La4Fe3Sn8 (Pmm2) was studied in PBE, where its total magnetic moment per atom equals 0.1 Bohr magnetons per atom. Ti3Co3Ge2Si (P-6, hexagonal) ((0001)-plane biaxial strain: -2%) was studied in SevenNet-0 (machine-learned potential), where its strain energy equals 5.963 meV/atom and its average in-plane normal stress (+ tensile, − compressive) equals -3.733 GPa. Within r2SCAN, TaMnNiAl (F-43m) (remark: doubtful: it includes the strain energy of another functional's geometry) is found to have a formation enthalpy of -0.3 eV atom⁻¹. Within r2SCAN+SOC, Li13Ge5 (P-3m1, trigonal) (same cell size and shape as Li13Sn5) is found to have a density of states N(E) averaged over approximately EF ± 0.4 eV of 0.180 states/eV per atom. Within r2SCAN, Th2BiN2 (I4/mmm, tetragonal) (at p = 2 GPa) is found to have a volume of 23 Å³/atom. In experiments on Th2BiN2 (I4/mmm) at ambient pressure, the volume is 22.62 Å³/atom (diffraction). Within PBEsol, Mo3Ru3P2 (Pm, monoclinic) (at p = 6 GPa) is found to have a density of states N(E) averaged over approximately EF ± 0.2 eV of 0.743 states/eV per atom. Bi2FeAlO6 (Pmm2, orthorhombic) ((001)-plane biaxial strain: +1%) was studied in rev-vdW-DF2 (remark: not the ground state; doubtful), where its harmonic average of the effective mass of holes over crystal directions equals 3.141 mₑ. Within PBEsol, Ge3C (P-4m2, tetragonal) is found to have a volume of 17 Å³/atom. Within MACE-MPA-0 (machine-learned potential), hexagonal close-packed Mg (uniaxially strained by +0.75% along [11-20]) (remark: without LO-TO splitting) is found to have a highest-frequency Γ mode without LO–TO splitting of 222 cm^-1. Experiment gives unstrained Mg (hcp, P63/mmc) a highest zone-centre phonon of 7.23 THz (290 K, Γ3+ mode, from force-constant fit to measured phonon data). WTi3Si2Ta2 (Pm, monoclinic) was studied in MACE-MPA-0 (machine-learned potential), where its compression modulus equals 155 GPa. LiRhAl2 (Fm-3m, cubic) (same cell size and shape as LiRhGa2) was studied in LDA, where its density of states N(E) averaged over approximately EF ± 0.2 eV equals 0.379 states/eV per atom and its mean Fermi speed equals 8.012 10⁵ m/s. Within PBEsol, ordered NiGe0.5Si0.5 (P21/m, monoclinic) (at p = 5 GPa) is found to have a unit-cell parameter a of 5.140 Å, a b of 3.391 Å, a c lattice constant of 5.567 Å, a theoretical density of 7.466 g/cm³, an average distance from each atom to its closest neighbor of 2.276 Å and a smallest first-neighbour distance of silicon of 2.250 Å. Rb2TeCl3I3 (R3m, rhombohedral) was studied in PBEsol (remark: doubtful), where its harmonic average of the effective mass of holes over crystal directions equals 1.584 mₑ. ordered LiTa0.5Nb0.5O3 (Pmm2, orthorhombic) was studied in SevenNet-l3i5 (machine-learned potential), where its formation enthalpy equals -2.5 eV atom⁻¹. CdCl2 (Pbcn, orthorhombic) was studied in r2SCAN, where its volume equals 25 Å³/atom. When CdCl2 (R-3m) is measured, the volume is 24.94 Å³/atom (diffraction). Within PBE+D3(BJ), Hf3Se2Te4 (P3m1, trigonal) is found to have a theoretical density of 8.176 g/cm³, an average distance from each atom to its closest neighbor of 2.779 Å, a unit-cell parameter a of 3.816 Å, a c lattice constant of 19.39 Å and an average of the 6 shortest interatomic distances from the Hf site of 2.803 Å.